DFT results

Formula, Space group, System, Theory, Remark, Result, lab value
Hf3Zr3GeSi2, P-62m, -, DFT-PBEsol, -, cell volume per atom 19.1 Å^3/atom, -
W2Ru6SiGe3, I4mm, -, TM, -, mean density of states in a window of roughly ±0.4 eV centred on EF 0.478 states/eV per atom, -
C4H10F4GeS2, P21/c, at 6 GPa, HSE06+D3(BJ), without LO-TO splitting, highest phonon wavenumber at q = 0 (without LO–TO splitting) 3259 cm⁻¹, -
δ′-Ti2N, I41/amd, +1.2% uniaxial strain along [001], DFT-PBEsol, -, mean density of states in a window of roughly ±0.2 eV centred on EF 0.404 states/eV per atom; strain-induced change in total energy 1.419 meV per atom; tension-positive uniaxial stress 3.307 GPa, -
FeMn2As, F-43m, +2% biaxial strain in the (110) plane, DFT-PBEsol, doubtful, M_orb for the most magnetic atomic species 0.015 μ_B; strain-induced change in total energy 9.814 meV per atom; ⟨σ∥⟩ (tension positive) 6.756 GPa, -
CuCo7Ta3Nb, P3m1, -, DFT-r2SCAN, doubtful: it includes the strain energy of another functional's geometry, enthalpy of formation -0.05 eV atom⁻¹, -
Kr, Fm-3m, -, GW (G0W0@HSE06), -, calculated minimum direct energy gap 11.79 eV; median energy of optical excitations 17.46 eV, "Kr (solid, Fm-3m): band gap = 11.7 eV"
CrFe2Ni9, P4/mmm, -, WC, -, mean density of states in a window of roughly ±0.4 eV centred on EF 1.032 states/eV per atom; near-EF spin polarization -10.99 %; largest local spin magnetic moment μ_spin 2.908 μ_B, -
Ti6IrGa2, P-62m, -, DFT-r2SCAN, -, density 6.964 g/cc; mean NN distance 2.652 Å; unit-cell edge length a 7.430 Å; c lattice constant 3.087 Å; avg. NN distance at the Ir site (6 neighbors) 2.534 Å, -
ZrAg2Rb2Se4, C222, at 1 GPa, DFT-r2SCAN, -, electron effective mass m* 0.39 m_0, -
Pd2Ta3, I4/mmm, +3% biaxial strain in the (100) plane, AM05, -, cell volume per atom 16.5 Å^3/atom, -
C8H5NiS5, P21, at 6 GPa, MACE-MPA-0+D3(BJ) (machine-learned potential), doubtful: it relaxed to a cell whose proportions differ from the given one's by over 8%, min. optical phonon freq. at Γ (imag. as negative) 41.19 cm⁻¹, -
C16H4Cl4N4, P-1, at 4 GPa, r2SCAN+D3(BJ), doubtful, electron effective mass m* 1.15 m_0, -
Al2SnCo, Cmcm, on the lattice of CoGaAl2, DFT-PBEsol, -, mean density of states in a window of roughly ±0.2 eV centred on EF 0.393 states/eV per atom; G_VRH 61.22 GPa; Hill-averaged Young's modulus 165.9 GPa; Poisson's ratio (Hill) 0.355; polycrystalline P-wave velocity 6.259 km s⁻¹; transverse elastic wave velocity in the polycrystal 2.969 km s⁻¹, -
ordered Zr3Ge0.5Si0.5, P-6m2, -, DFT-HSE06, doubtful: it includes the strain energy of another functional's geometry, enthalpy of formation -0.37 eV atom⁻¹, -
WTa3C4, Pm-3m, -, DFT-r2SCAN, -, cell volume per atom 11.0 Å^3/atom, -
Cu3Ag2Co, P3m1, -, DFT-r2SCAN, -, cell volume per atom 13.6 Å^3/atom, -
Pd3Ti3GeSi2, Imm2, -, HLE17, -, strong-absorption edge at α = 10 × 10⁴ cm⁻¹ 1.151 eV; power reflection coefficient at 589 nm 55.40 %; refractive index at 589 nm 3.781; optical extinction coefficient at a wavelength of 589 nm 3.325; refractive index at 193 nm 1.044; optical extinction coefficient at a wavelength of 193 nm 2.365, -
HgIn2PbI3Cl, P1, P1 order with 40% unlike pairs, MACE-MPA-0 (machine-learned potential), -, cell volume per atom 40.5 Å^3/atom, -
ordered Mg0.5Zn0.375Cd0.125Se, C2, "+4.5% uniaxial strain along [001], other dimensions held", DFT-HSE06, -, electron effective mass m* 0.17 m_0, -
BiCu3Te4, I-42m, -, MACE-MPA-0 (machine-learned potential), without LO-TO splitting, highest phonon wavenumber at q = 0 (without LO–TO splitting) 162 cm⁻¹, -
AlLaO, P4/nmm, +2% biaxial strain in the (001) plane, DFT-HSE06, -, calculated VBM–CBM gap 0.00 eV, -
FeGeO3, Cmcm, -, PBEsol+DMFT, -, calculated VBM–CBM gap 2.07 eV, -
Cu2CoLa6Ba3, P-31m, -, DFT-PBEsol, -, mean density of states in a window of roughly ±0.4 eV centred on EF 1.528 states/eV per atom, -
Ag8TaZr, C2/m, -, PET-MAD-S 1.6 (machine-learned potential), -, enthalpy of formation 0.10 eV atom⁻¹, -
body-centered cubic Ge, Im-3m, -, DFT (LDA), -, cell volume per atom 18.2 Å^3/atom, "Ge (Fd-3m): volume = 22.64 Å³/atom (298 K, diffraction)"
Ca4BiS2Cl, I4/mmm, -, DFT (LDA), doubtful: it includes the strain energy of another functional's geometry, enthalpy of formation -1.86 eV atom⁻¹, -
Al2Ti5C3 MAX phase, -, -, vdW-DF-C09, doubtful, mean density of states in a window of roughly ±0.2 eV centred on EF 0.312 states/eV per atom, -
Ta3Au3Zn3Al2Ga, P-1, -, PET-OMat-S (machine-learned potential), -, G_VRH 59.99 GPa; Hill-averaged Young's modulus 157.8 GPa; Poisson's ratio (Hill) 0.315; polycrystalline P-wave velocity 4.242 km s⁻¹; transverse elastic wave velocity in the polycrystal 2.204 km s⁻¹; Debye temperature from elastic wave velocities 289.7 K, -
zinc-blende GaSb, F-43m, -0.8% biaxial strain in the (001) plane, DFT-PBEsol, -, strain-induced change in total energy 1.097 meV per atom; ⟨σ∥⟩ (tension positive) -0.687 GPa, -
Zn4FeTi5, P4/mmm, -, PBEsol+SOC, -, calculated VBM–CBM gap 0.00 eV, -
AlCu2Ti, Pm-3m, -, DFT-PBEsol, -, cell volume per atom 13.4 Å^3/atom, AlCu2Ti (Fm-3m): volume = 13.66 Å³/atom (diffraction)